DFT results

[r2SCAN meta-GGA] IrPb (R-3m): crystal density = 16.75 g/cm3, average nearest-neighbour interatomic distance = 2.825 Å, unit-cell edge length a = 3.319 Å, cell parameter along the c axis = 12.46 Å, smallest separation between any lead atom and another atom = 2.825 Å
[DFT (PBE)] As₂NiO₆ (P3̄1m): crystal density = 5.536 g/cm3, average nearest-neighbour interatomic distance = 1.893 Å, unit-cell edge length a = 4.851 Å, cell parameter along the c axis = 4.482 Å, ⟨d_NN⟩ (Ni site, 6-fold coordination) = 2.130 Å; vs observed: a = 4.758, c = 4.435 Å (neutron powder diffraction)
[DFT (PBEsol)] CrMnP₈ (C2): crystal density = 4.027 g/cm3, average nearest-neighbour interatomic distance = 2.216 Å, unit-cell edge length a = 5.121 Å, lattice parameter b = 10.58 Å, cell parameter along the c axis = 5.790 Å, conventional unit cell angle β = 111.2 degrees
[DFT (PBE)] ordered In₀.₅Ga₀.₅P₀.₅Sb₀.₅ (Pmm2): crystal density = 4.980 g/cm3, average nearest-neighbour interatomic distance = 2.559 Å, unit-cell edge length a = 4.253 Å, lattice parameter b = 4.314 Å, cell parameter along the c axis = 6.129 Å, ⟨d_NN⟩ (P site, 4-fold coordination) = 2.546 Å
[DFT (PBE)] NiSn₄ (Ccce): crystal density = 7.553 g/cm3, average nearest-neighbour interatomic distance = 2.737 Å, unit-cell edge length a = 6.360 Å, lattice parameter b = 11.62 Å, cell parameter along the c axis = 6.351 Å, ⟨d_NN⟩ (Ni site, 8-fold coordination) = 2.744 Å
[DFT (PBE)] C₂Hf₃MoN₂ (P4mm): crystal density = 12.09 g/cm3, average nearest-neighbour interatomic distance = 2.213 Å, unit-cell edge length a = 3.212 Å, cell parameter along the c axis = 9.104 Å, ⟨d_NN⟩ (Mo site, 6-fold coordination) = 2.266 Å
[DFT (PBE)] cubic double perovskite Ba₂BiO₆Ta, +0.8% (001) biaxial strain: crystal density = 7.639 g/cm3, average nearest-neighbour interatomic distance = 2.253 Å, min. Ta–1NN distance = 1.997 Å, largest Ta–ligand distance in the first coordination shell = 2.013 Å, strain perpendicular to the (001) plane = -0.411 %
[DFT (PBEsol)] Cu₂F₅Na₃ (I4/mmm): crystal density = 3.949 g/cm3, average nearest-neighbour interatomic distance = 2.093 Å, unit-cell edge length a = 3.369 Å, cell parameter along the c axis = 21.56 Å, ⟨d_NN⟩ (Cu site, 6-fold coordination) = 2.262 Å
[DFT (PBEsol)] Ba₂O₆PrSb (Fm3̄m), +0.8% (110) biaxial strain: crystal density = 6.669 g/cm3, average nearest-neighbour interatomic distance = 2.240 Å, min. Sb–1NN distance = 2.015 Å, largest Sb–ligand distance in the first coordination shell = 2.026 Å, strain perpendicular to the (110) plane = -0.694 %; vs observed: unstrained Ba2O6PrSb (Fm-3m): density = 6.676 g/cm³
[PBE+D3(BJ)] InSb₃Se₆ (R3m): crystal density = 6.104 g/cm3, average nearest-neighbour interatomic distance = 2.802 Å, unit-cell edge length a = 4.019 Å, cell parameter along the c axis = 55.65 Å, average distance from the Se site to the atoms in its nearest-neighbour shell = 2.866 Å
[DFT (PBE)] ordered Sc₀.₂₅In₀.₂₅Ga₀.₂₅Al₀.₂₅N (P1), 67% unlike-species pairs, P1 ordering: crystal density = 4.948 g/cm3, average nearest-neighbour interatomic distance = 1.977 Å, unit-cell edge length a = 6.303 Å, lattice parameter b = 6.784 Å, cell parameter along the c axis = 8.561 Å
[rev-vdW-DF2] GeS (Cmcm): crystal density = 4.309 g/cm3, average nearest-neighbour interatomic distance = 2.387 Å, unit-cell edge length a = 3.865 Å, lattice parameter b = 10.80 Å, cell parameter along the c axis = 3.866 Å, ⟨d_NN⟩ (Ge site, 5-fold coordination) = 2.666 Å; vs observed: GeS (amorphous): density = 3.31 g/cm³ (freshly precipitated powder)
[DFT (PBE)] TiSnO4 (Cmmm): crystal density = 5.477 g/cm3, average nearest-neighbour interatomic distance = 2.001 Å, unit-cell edge length a = 6.705 Å, lattice parameter b = 6.730 Å, cell parameter along the c axis = 3.098 Å, ⟨d_NN⟩ (Ti site, 6-fold coordination) = 1.989 Å
[DFT (PBEsol)] NbO₆Pb₂Sb (P4/mmm): crystal density = 8.604 g/cm3, average nearest-neighbour interatomic distance = 2.199 Å, unit-cell edge length a = 4.113 Å, cell parameter along the c axis = 8.272 Å, ⟨d_NN⟩ (Sb site, 6-fold coordination) = 2.095 Å
[DFT (PBE)] ordered Sn₀.₅Si₀.₅O₂ (F4̄3m): crystal density = 2.550 g/cm3, average nearest-neighbour interatomic distance = 1.678 Å
[DFT (PBEsol)] CNNb₂ (P3m1): crystal density = 8.233 g/cm3, average nearest-neighbour interatomic distance = 2.188 Å, unit-cell edge length a = 3.015 Å, cell parameter along the c axis = 16.28 Å
[DFT (PBE)] NbAs2 (I4/mmm): crystal density = 7.928 g/cm3, average nearest-neighbour interatomic distance = 2.778 Å, unit-cell edge length a = 3.442 Å, cell parameter along the c axis = 8.584 Å, ⟨d_NN⟩ (As site, 10-fold coordination) = 2.836 Å; vs observed: NbAs2 (monoclinic, C2/m): density = 7.41 g/cm³
[DFT (PBEsol)] L21 AlRu₂Ti: crystal density = 8.415 g/cm3, average nearest-neighbour interatomic distance = 2.609 Å, unit-cell edge length a = 6.024 Å, ⟨d_NN⟩ (Ti site, 8-fold coordination) = 2.609 Å
[DFT (PBEsol)] Ga₂NP (R3̄m): crystal density = 5.950 g/cm3, average nearest-neighbour interatomic distance = 2.282 Å, unit-cell edge length a = 3.221 Å, cell parameter along the c axis = 17.19 Å, ⟨d_NN⟩ (Ga site, 6-fold coordination) = 2.355 Å
[DFT (PBE)] BiInSr (P6₃/mmc): crystal density = 6.678 g/cm3, average nearest-neighbour interatomic distance = 3.382 Å, unit-cell edge length a = 5.551 Å, cell parameter along the c axis = 7.666 Å, ⟨d_NN⟩ (In site, 3-fold coordination) = 3.205 Å
[DFT (PBEsol)] VNiI2F (C2/m): crystal density = 6.016 g/cm3, average nearest-neighbour interatomic distance = 2.337 Å, unit-cell edge length a = 7.908 Å, lattice parameter b = 7.374 Å, cell parameter along the c axis = 7.350 Å, conventional unit cell angle β = 99.85 degrees
[DFT (PBEsol)] CdPbSSe (Pmm2): crystal density = 5.713 g/cm3, average nearest-neighbour interatomic distance = 2.646 Å, unit-cell edge length a = 4.307 Å, lattice parameter b = 4.525 Å, cell parameter along the c axis = 6.423 Å, ⟨d_NN⟩ (Pb site, 4-fold coordination) = 2.869 Å
[DFT (PBEsol)] aluminum nitride (AlN) (Fm3̄m): crystal density = 4.084 g/cm3, average nearest-neighbour interatomic distance = 2.027 Å, unit-cell edge length a = 4.055 Å, ⟨d_NN⟩ (Al site, 6-fold coordination) = 2.027 Å; vs observed: a = 4.045 Å (powder); AlN (P63mc): density = 3.3 g/cm³ (ceramic, 99% purity)
[rev-vdW-DF2] ordered WSe₀.₅Te₁.₅ (P3m1): crystal density = 9.503 g/cm3, average nearest-neighbour interatomic distance = 2.677 Å